* HfSiC<sub>2</sub> [Pmc2<sub>1</sub>]: HSE06 lattice parameter a 3.339 Å, unit-cell edge length b 6.163 Å, lattice constant c 4.890 Å, ρ 7.611 g/cc, average nearest-neighbor distance ⟨d<sub>NN</sub>⟩ 1.942 Å, minimum first-shell distance around C 1.847 Å
* laitakarite (Bi4Se3) [R-3m], +1% biaxial strain in the (0001) plane: rVV10 volume 32 Å^3/atom; vs observed: unstrained Bi4Se3 (R-3m): volume 30.08 Å³/atom (diffraction)
* Hf<sub>2</sub>ZnN [P6<sub>3</sub>/mmc]: SOGGA volume 15 Å^3/atom
* CN<sub>6</sub>O [Pnma], at a pressure of 4 GPa: HSE06+D3(BJ) volume 11 Å^3/atom; vs observed: CN6O (Pnma) at ambient pressure: volume 13.58 Å³/atom (150 K, diffraction)
* Ba<sub>2</sub>N<sub>2</sub>H [C2/c], (001) in-plane biaxial strain of -1%: HSE06 DOS within ~0.2 eV of E<sub>F</sub> 0.136 states/eV per atom
* Na<sub>2</sub>PbCdCl<sub>6</sub> [R3]: r2SCAN volume 27 Å^3/atom
* Fr<sub>2</sub>AgScBr<sub>2</sub>Cl<sub>4</sub> [I4/mmm]: r2SCAN calculated E<sub>gap</sub> 3.4 eV
* Ga4Al2BP7 [R3m]: r2SCAN calculated E<sub>gap</sub> 1.0 eV
* chalcopyrite silver gallium disulfide: TPSSh calculated E<sub>gap</sub> 1.9 eV; vs observed: band gap 2.73 eV
* alpha-Sn [Fd-3m], +6.75% shear strain between [110] and [001]: WC DOS within ~0.2 eV of E<sub>F</sub> 0.096 states/eV per atom
* Sn<sub>3</sub>N<sub>4</sub> (tritin tetranitride) [R-3m]: r2SCAN effective mass of electrons 0.07 mₑ
* wolframite-type ScTaO4 [P2/c], +2% uniaxial strain along [100], other dimensions held: r2SCAN+D3(BJ) calculated smallest direct gap 4.589 eV
* ScAsO4 [P2/c]: PBEsol static dielectric constant 20
* B<sub>4</sub>As<sub>3</sub>P [P-43m]: r2SCAN volume 13 Å^3/atom
* Ca3PbS4 [P4/mmm]: PBEsol volume 23 Å^3/atom
* Mg2SnPbPAs3 [P1]: HISS calculated smallest direct gap 1.343 eV
* Ra<sub>2</sub>YAsO<sub>6</sub> [Fm-3m]: DSH calculated smallest direct gap 6.507 eV
* HfTaF<sub>6</sub> [Fm-3m]: PBEsol (remark: doubtful: a missing or small moment may come from starting with too little spin, or none; without LO-TO splitting) maximum zone-center phonon frequency (no LO-TO splitting) 541 cm^-1
* NaBiTi<sub>2</sub>O<sub>6</sub> (BNT) [C2/m]: MACE-MPA-0 (machine-learned potential) volume 16 Å^3/atom
* VSnS<sub>2</sub>Se<sub>2</sub> [P-3m1]: r2SCAN magnetic moment per atom 0.2 μB/atom
* Ag2CdZrS4 [I-42m]: HSE06 calculated smallest direct gap 2.551 eV
* LaCu<sub>4</sub>Ag<sub>2</sub> [I4/mmm]: r2SCAN formation energy from the elements -0.1 eV/atom
* MoN2 [P63/mmc], at 10 GPa: PBEsol calculated smallest direct gap 1.397 eV
* ZrIrCoAl [F-43m], -1.2% biaxial strain in the (001) plane: r2SCAN calculated E<sub>gap</sub> 0.0 eV